Simulation summary

ordered SnS1.5Se0.5 (Ima2, No. 46) ((001) in-plane biaxial strain of -3%) was studied in PBEsol, where its volume equals 23 Å³ per atom. Within PBEsol, NiAs-type scandium monotelluride ((11-20) in-plane biaxial strain of -2%) is found to have a volume of 24 Å³ per atom. Within r2SCAN+rVV10, SiP (silicon phosphide) (P-3m1, No. 164) ((0001) in-plane biaxial strain of +2%) is found to have a volume of 21 Å³ per atom. Experiment gives unstrained SiP (Cmc21) a volume of 20.64 Å³/atom (293 K, diffraction). Ca2Nb2O7 (calcium pyroniobate) (Cmc21, No. 36) was studied in HSE06, where its volume equals 13 Å³ per atom. In the lab, Ca2Nb2O7 (Pna21) shows a volume of 12.73 Å³/atom (293 K, diffraction). Cu2SnCl6 (R3) (+1.5% biaxial strain in the (0001) plane) was studied in rVV10, where its volume equals 24 Å³ per atom. Within PBEsol, IrInS (Pmn21, No. 31) is found to have a volume of 18 Å³ per atom. Within PBEsol, VIrCo (P63/mmc) (+1.5% biaxial strain in the (0001) plane) is found to have a volume of 12 Å³ per atom. Within r2SCAN, Zr2RuSi2 (Immm, No. 71) (-1% [001] uniaxial strain) is found to have a volume of 17 Å³ per atom. ordered Mg0.25Cd0.25Zn0.5S (P-42m, No. 111) ((001) in-plane biaxial strain of -2%) was studied in mBEEF, where its volume equals 22 Å³ per atom. SnO2 (tin dioxide) (Pbca, No. 61) ((001) in-plane biaxial strain of +1%) was studied in optPBE-vdW, where its volume equals 12 Å³ per atom. In the lab, unstrained SnO2 (P42/mnm) shows a volume of 11.91 Å³/atom (diffraction). LaNiAs (I41md, No. 109) was studied in r2SCAN, where its volume equals 21 Å³ per atom. V3Cr (Fm-3m, No. 225) was studied in r2SCAN, where its volume equals 13 Å³ per atom. Within HSE06, Zr3Ru (Immm, No. 71) is found to have a volume of 20 Å³ per atom. PtAg3 (C2/m) was studied in LDA, where its volume equals 16 Å³ per atom. ZnGa2S2Te2 (C2) was studied in PET-OMAD-S+D3(BJ) (machine-learned potential), where its volume equals 24 Å³ per atom. Hf2Zr2P (P-3m1) was studied in SevenNet-l3i5 (machine-learned potential), where its volume equals 22 Å³ per atom.